Within PBE, the (100) surface of NaTaO3 (space group Cmcm) (14.4 Å film) is found to have an electron affinity of 3.50 eV.
The (10-10) surface of FeBC (space group P63mc) (7.1 Å film) was studied in LDA, where its net moment equals 0.77 μB per atom.
Within PBEsol, a neutral vacancy on the Y sublattice in AgYO₂ (space group P6₃/mmc) (pure-element reservoirs, 32-atom supercell) is found to have a defect formation energy of 12.83 eV.
In replacing Zn (site 1 of 4) in MgZn₂O₃ (space group Cm) (doped with 8.33% indium) was studied in PW91, where its computed widest gap near the Fermi level equals 1.371 eV and its computed gap between filled and empty levels equals 0.000 eV. In experiments on MgZn2O3 (alloy, P63mc), the band gap is 3.99 eV (film, optical transmission).
Within PET-OMat-S+D3(BJ) (machine-learned potential), a 2D sheet of ordered GaTe₀.₅Se₀.₅ (space group R3m) (N = 4 layers) is found to have a cleavage energy of 0.30 J/m².
Within PBEsol, Bi substituting for Ti in rutile TiO2 (space group P42/mnm) (1 in 8) is found to have a lattice constant a of 4.663 Å, a lattice constant c of 3.019 Å, a mean distance from the doped site to its 6 nearest neighbours of 2.179 Å and a change in volume per atom of 5.685 %.
Within r²SCAN, HfNbN₂ (space group P3̄m1) is found to have a density of states within about 0.2 eV of the Fermi level of 0.237 states/eV per atom.
Within r²SCAN, a neutral Hf-on-Sn antisite in HfSnO₄ (space group I4₁md) (periodic cell with 24 atoms) is found to have a mean outward shift of the defect site's first shell of neighbours of 0.002 Å and a largest shift of a host atom of 0.013 Å.
HfMoO5 (space group Pmn21) was studied in PBE, where its mean electron mass equals 1.08 electron masses.
Within LDA, a 2D sheet of 2H-tin disulfide (space group P3̄m1) (N = 2 layers) is found to have an electron affinity of 5.42 eV. When SnS2 (P-3m1) is measured, the electron affinity is 4.16 eV (single crystal, 300 K, slight surface contamination, possible band bending, XPS and IPES).
Within PBEsol, a (110) slab of CoAgAl₂ (space group P4/mmm) (6.0 Å thick) is found to have a net moment of 0.09 μB per atom.
Within LDA, In₄Sb₄SeSTe₁₀ (space group P1) (remark: doubtful: it includes the strain energy of another functional's geometry) is found to have an energy of formation of -0.18 eV per atom.
Within PBE, Cu2WS2Se2 (space group Fmm2) is found to have a hole mass (harmonic mean over directions) of 0.697 m_e.
FePd3 (space group Pmmm) was studied in MACE-MPA-0 (machine-learned potential), where its bulk modulus equals 165 GPa. Experimentally, FePd3 (atomically ordered cubic (Cu3Au type), Pm-3m) has a bulk modulus of 188 GPa (single crystal, high-pressure single-crystal neutron diffraction).
The (11-20) surface of MoP (space group P-6m2) (9.6 Å film) was studied in LDA (remark: doubtful: it includes the strain energy of another functional's geometry), where its surface energy equals 2.83 J/m².
Within LDA, Zr replacing Ta in tantalum pentoxide (space group Cmmm) (doped with 12.5% zirconium) is found to have a lattice constant a of 3.839 Å, a lattice constant b of 13.03 Å, a lattice constant c of 3.857 Å, a mean distance from the doped site to its 6 nearest neighbours of 2.070 Å and a change in volume per atom of 1.192 %.
manganese phosphorus triselenide (space group C2/m) was studied in LDA, where its net moment equals 0.92 μB per atom.
Within PBE, the (010) surface of MgCoF4 (space group Cmmm) (6.6 Å film) (remark: doubtful: it includes the strain energy of another functional's geometry) is found to have a surface energy of 0.50 J/m².
The (0001) surface of β-Si3N4 (space group P63/m) (7.3 Å film) was studied in r²SCAN, where its ionization potential equals 6.02 eV.
Ag₃In₂BiO₆ (space group C2/m) was studied in PBE (remark: doubtful), where its hole mass (harmonic mean over directions) equals 1.662 m_e.
Within PBE, In₂GaAl₃N₆ (space group P3m1) is found to have a computed widest gap near the Fermi level of 1.971 eV and a computed gap between filled and empty levels of 1.971 eV.
A (110) slab of RuFe₂Ni (space group P4/mmm) (8.4 Å thick) was studied in r²SCAN, where its density of states within about 0.2 eV of the Fermi level equals 0.694 states/eV per atom, its spin polarisation near the Fermi level equals -17.28 % and its largest spin moment on one atom equals 3.275 μB.
Ru4Rh (space group P63/mmc) was studied in r²SCAN, where its density of states within about 0.4 eV of the Fermi level equals 0.931 states/eV per atom.
BiSbAs₂O₈ (space group Pm) was studied in PBEsol, where its lattice constant a equals 4.804 Å, its lattice constant b equals 7.155 Å, its lattice constant c equals 5.183 Å, its density equals 5.722 g/cm³, its mean distance to the nearest neighbour equals 1.766 Å and its β of the conventional cell equals 97.50 °.